| Formula | Symmetry | Case | Functional | Result | measured |
|---|---|---|---|---|---|
| CaScSe2 | P4/nmm | - | r²SCAN | lattice constant a 4.016 Å; lattice constant c 11.40 Å | - |
| Mo1 S3 Se1 W1 | P-1 | Ta<sub>Mo</sub>, 1/4 substitution | r2SCAN+D3(BJ) | lattice constant a 3.227 Å; lattice constant b 5.589 Å; lattice constant c 12.84 Å; mean distance from the doped site to its 6 nearest neighbours 2.469 Å; change in volume per atom 0.441 % | - |
| Al1 Cl1 Hg1 S1 | P3m1 | - | rVV10 | lattice constant a 3.628 Å; lattice constant c 9.261 Å | - |
| Ir1 Sc6 Te2 | P31m | P<sub>Te</sub>, 1/12 substitution | r²SCAN | lattice constant a 7.703 Å; lattice constant c 3.852 Å; mean distance from the doped site to its 9 nearest neighbours 2.900 Å; change in volume per atom -0.604 % | - |
| Al1 O4 V1 | Pnc2 | S<sub>O</sub> (next to 2 Al and 1 V), 1/16 substitution | HSE06 | lattice constant a 4.734 Å; lattice constant b 4.512 Å; lattice constant c 5.623 Å; mean distance from the doped site to its 3 nearest neighbours 2.329 Å; change in volume per atom 8.513 % | - |
| Cd1 Hg6 Te7 | R3m | - | PBEsol | lattice constant a 4.606 Å; lattice constant c 78.77 Å | - |
| CaRu2Zn2B | P4/mmm | Cu substituting for Ru, 1 in 8 | r²SCAN | lattice constant a 4.159 Å; lattice constant c 5.443 Å; mean distance from the doped site to its 2 nearest neighbours 2.093 Å; change in volume per atom -0.467 % | - |
| cubic BAs | F-43m | - | r²SCAN | lattice constant a 4.787 Å; density 5.192 g/cm³; mean distance to the nearest neighbour 2.073 Å; shortest distance between two atoms 2.073 Å | a = 4.783 Å (zincblende, single crystal), density = 5.22 g/cm³ (zincblende, 300 K) |
| Mg3HfTi2N6 | C2/m | - | r²SCAN | lattice constant a 5.313 Å; lattice constant b 9.208 Å; lattice constant c 5.325 Å; density 5.827 g/cm³; mean distance to the nearest neighbour 2.126 Å; β of the conventional cell 109.4 ° | - |
| Al2 Ba1 S4 | I422 | - | HSE06 | lattice constant a 7.821 Å; lattice constant c 5.900 Å; density 2.941 g/cm³; mean distance to the nearest neighbour 2.408 Å; shortest distance between two atoms 2.259 Å | - |
| Al3 Ga2 In1 Sb6 | Cm | Si<sub>Ga</sub> (site 2 of 2), 1/6 substitution | r²SCAN | lattice constant a 14.61 Å; lattice constant b 4.404 Å; lattice constant c 12.48 Å; mean distance from the doped site to its 4 nearest neighbours 2.640 Å; change in volume per atom 0.436 % | - |
| Ag1 Al2 Co1 | Fm-3m | - | r²SCAN | lattice constant a 6.011 Å | - |
| Ag1 Al6 | I4/mmm | - | r²SCAN | lattice constant a 2.860 Å; lattice constant c 27.56 Å | - |
| MgGeAs2 | I-42d | Se substituting for Ge, 1 in 8 | r²SCAN | lattice constant a 5.971 Å; lattice constant c 11.24 Å; mean distance from the doped site to its 4 nearest neighbours 2.632 Å; change in volume per atom 1.561 % | - |
| In1 Mg2 Nb1 Rh4 | P4/mmm | Al<sub>In</sub>, 1/4 substitution | r²SCAN | lattice constant a 4.372 Å; lattice constant c 6.352 Å; mean distance from the doped site to its 14 nearest neighbours 2.857 Å; change in volume per atom -1.431 % | - |
| ordered GaAs<sub>0.75</sub>Sb<sub>0.25</sub> | C222<sub>1</sub> | Si<sub>As</sub> (site 1 of 2), 1/12 substitution | r²SCAN | lattice constant a 11.54 Å; lattice constant b 11.57 Å; lattice constant c 5.777 Å; mean distance from the doped site to its 4 nearest neighbours 2.402 Å; change in volume per atom -0.365 % | - |
| La1 O4 Sc2 | I4<sub>1</sub>/amd | Lu<sub>Sc</sub>, 1/8 substitution | r²SCAN | lattice constant a 6.594 Å; lattice constant c 9.332 Å; mean distance from the doped site to its 6 nearest neighbours 2.255 Å; change in volume per atom 1.310 % | - |
| stannite-type CuMn2InSe4 | I-42m | - | r²SCAN | lattice constant a 5.814 Å; lattice constant c 11.68 Å | a = 5.811, c = 11.574 Å (powder X-ray diffraction) |
| SrCuTaS4 | P21/m | Mg substituting for Cu, 1 in 4 | HSE06 | lattice constant a 5.907 Å; lattice constant b 8.523 Å; lattice constant c 7.774 Å; mean distance from the doped site to its 4 nearest neighbours 2.436 Å; change in volume per atom 0.163 % | - |
| Cd4 Se3 Te3 Zn2 | P3m1 | In<sub>Cd</sub> (site 4 of 4), 1/12 substitution | r²SCAN | lattice constant a 4.396 Å; lattice constant c 21.62 Å; mean distance from the doped site to its 4 nearest neighbours 2.758 Å; change in volume per atom 1.163 % | - |
| Al2 C1 N5 Ti8 | P-3m1 | O<sub>N</sub> (site 3 of 3), dopant: O, 20% | r²SCAN | lattice constant a 2.995 Å; lattice constant c 23.50 Å; mean distance from the doped site to its 6 nearest neighbours 2.201 Å; change in volume per atom 0.538 % | - |
| TiMnCoSn | F-43m | Fe substituting for Mn, 1 in 8 | r²SCAN | lattice constant a 6.214 Å; change in volume per atom 9.795 % | - |
| ordered SnS<sub>1.6</sub>Se<sub>0.4</sub> | P-3m1 | Ge<sub>Sn</sub> (site 1 of 3), 1/15 substitution | r2SCAN+D3(BJ) | lattice constant a 3.677 Å; lattice constant c 30.03 Å; mean distance from the doped site to its 6 nearest neighbours 2.458 Å; change in volume per atom -0.883 % | - |
| Fe3 Ge1 | Fm-3m | - | PBEsol | lattice constant a 5.656 Å; density 8.816 g/cm³; mean distance to the nearest neighbour 2.449 Å; shortest distance between two atoms 2.449 Å | Fe3 Ge1 (Fm-3m): a = 5.77 Å (nanostructure, HAADF-STEM) |
| Mo1 N3 Nb1 Zr1 | P-3m1 | - | r²SCAN | lattice constant a 3.000 Å; lattice constant c 16.71 Å | - |
| δ′-Ti<sub>2</sub>N | I4<sub>1</sub>/amd | Zr<sub>Ti</sub>, 1/20 substitution | r²SCAN | lattice constant a 4.151 Å; lattice constant c 8.896 Å; mean distance from the doped site to its 3 nearest neighbours 2.192 Å; change in volume per atom 1.579 % | - |
| Al3 Cu1 Ti4 | P4/mmm | Ge<sub>Al</sub> (site 2 of 2), 1/12 substitution | r²SCAN | lattice constant a 2.804 Å; lattice constant c 15.76 Å; mean distance from the doped site to its 12 nearest neighbours 2.829 Å; change in volume per atom -0.413 % | - |
| ordered Zr<sub>0.375</sub>Ti<sub>0.625</sub>N | R-3m | O<sub>N</sub> (site 1 of 4), dopant: O, 4.17% | r²SCAN | lattice constant a 3.094 Å; lattice constant c 60.62 Å; mean distance from the doped site to its 6 nearest neighbours 2.300 Å; change in volume per atom 0.176 % | - |
| Pt2 Rh3 Ru2 | C2/m | - | r²SCAN | lattice constant a 8.590 Å; lattice constant b 3.818 Å; lattice constant c 6.068 Å; density 15.18 g/cm³; mean distance to the nearest neighbour 2.671 Å; β of the conventional cell 97.99 ° | - |
| Al8 Hf3 Nb1 | Cm | - | r²SCAN | lattice constant a 9.038 Å; lattice constant b 5.218 Å; lattice constant c 9.045 Å | - |
| MAX-phase Cr<sub>2</sub>AlC | - | Ir<sub>Al</sub>, 1/8 substitution | r²SCAN | lattice constant a 2.825 Å; lattice constant c 12.85 Å; mean distance from the doped site to its 12 nearest neighbours 2.763 Å; change in volume per atom 1.930 % | - |
| Al4 As4 Ga1 N1 | Cm | Be<sub>Al</sub> (site 1 of 4), dopant: Be, 8.33% | r²SCAN | lattice constant a 12.68 Å; lattice constant b 3.733 Å; lattice constant c 9.399 Å; mean distance from the doped site to its 4 nearest neighbours 2.256 Å; change in volume per atom -1.996 % | - |